DFT results

DFT-HSE06 predicts that LuY15Ag16Se32 (space group P1) has a formation energy of -1.42 eV per atom.
DFT-PBEsol predicts that InIrO4 (space group Cmmm) has a formation energy of -1.08 eV per atom.
r²SCAN+rVV10 gives Sc3SnTe2 (space group Immm) a formation energy of -1.16 eV per atom.
DFT-r2SCAN predicts that VW3 (space group Fm-3m) has a formation energy of -0.09 eV per atom.
DFT-r2SCAN gives LiLa2IrO6 (space group P21/c) a formation energy of -2.59 eV per atom.
PBE0 gives Ba7Pb(O2)8 (space group I4mm) a formation energy of -1.74 eV per atom.
DFT-r2SCAN gives RbCu2(SO4)2(OH)·H2O (space group Cm) a formation energy of -1.34 eV per atom.
DFT-r2SCAN gives ZrNi2Zn3 (space group P6/mmm) a formation energy of -0.35 eV per atom.
vdW-DF3-opt2 predicts that Y2Br3 (space group C2/m) has a formation energy of -1.58 eV per atom.
r²SCAN+rVV10 predicts that Ni2CrTe3 (space group P21/m) has a formation energy of -0.24 eV per atom.
r²SCAN+rVV10 predicts that PbSb2O6-type CaSb2O6 (space group P-31m) has a formation energy of -2.13 eV per atom.
DFT-r2SCAN gives Hg16Cd15ReO16Se16 (space group P1) a formation energy of -0.60 eV per atom.
DFT-r2SCAN gives Sr5CaNb36O96 (space group C2) a formation energy of -2.97 eV per atom.
DFT-r2SCAN predicts that Ba2ReN3 (space group Cmce) has a formation energy of -0.82 eV per atom.
r²SCAN+rVV10 gives BaMo6Te3S3 (space group P-6) a formation energy of -0.76 eV per atom.
DFT-r2SCAN gives ZrTi3N4 (space group R-3m) a formation energy of -1.91 eV per atom.
r²SCAN+rVV10 gives KFeC6O6N3·4H2O (space group P2/c) a formation energy of -0.95 eV per atom.
DFT-r2SCAN predicts that EuNiIn5 (space group P4/mmm) has a formation energy of -0.38 eV per atom.
DFT-r2SCAN gives Sc2NiSi3 (space group Amm2) a formation energy of -0.40 eV per atom.
Experimentally, AuSn (P63/mmc) has a formation enthalpy of -30.5 kJ/mol (at 273 K, by metal solution calorimetry). DFT-r2SCAN predicts that δ-AuSn (space group P63/mmc) has a formation energy of -0.13 eV per atom.
DFT-r2SCAN gives RbLiCeO3 (space group Cmcm) a formation energy of -2.72 eV per atom.
DFT-r2SCAN predicts that MoAg8Ge7Si8P24 (space group Cm) has a formation energy of -0.07 eV per atom.
DFT-r2SCAN predicts that NiCuAl (space group P3m1) has a formation energy of -0.39 eV per atom.
DFT-HSE06 gives orthorhombic In2Mo3O12 a formation energy of -1.89 eV per atom.